Simulation summary

formula; space group; method; volume [Å³ per atom]; measured
TaBr3; P-62m; r2SCAN+rVV10; 28.7; -
Fe₅Al₄; #139; r²SCAN; 12.9; -
CsTlCa₂Br₆; #225; HSEsol; 35.5; -
ThCoAsH₂; #187; r2SCAN+rVV10; 12.4; -
antifluorite rubidium oxide; #225; GGA-PBE; 27.0; volume = 25.52 Å³/atom (diffraction)
V₂BO₄; #216; GGA-PBE; 8.3; -
Mn₃Ni₈Al₅; #221; r²SCAN; 11.9; -
ScAsO₄·H₂O; #15; r2SCAN+rVV10; 11.1; -
AgCd; #71; r²SCAN; 19.4; AgCd (Pm-3m): volume = 18.46 Å³/atom (diffraction)
Zr₄C₃S; #194; GGA-PBE; 14.3; -
Li₂MgV₃O₈; #212; r²SCAN; 10.1; -
CsIr₂Ga₂; #139; r²SCAN; 20.7; -
beta-potassium carbonate; -; r2SCAN0; 15.3; K2CO3 (P21/c): volume = 15.66 Å³/atom (diffraction)
Be₂GaAsTe₂; #156; r2SCAN+rVV10; 22.5; -
Na4NbS2F3; R3m; HSE06+D3; 13.8; -
GdBi₃O₆; #11; r2SCAN+rVV10; 16.5; -
La₃Y₄Pd₃; #186; GGA-PBE; 28.9; -
V₃SiB₄; #187; r²SCAN; 9.2; -
Li₂Ga₇; #160; r²SCAN; 18.9; -
PON; R32; r²SCAN; 14.1; -
LuCoTeO₆; #149; HSE; 11.5; -
CsAlI4; Pnma; HSEsol; 47.1; -
skutterudite LaOs₄Sb₁₂; -; r²SCAN; 24.2; -
spinel MgV₂O₄; -; GGA-PBE; 10.7; volume = 10.66 Å³/atom (diffraction)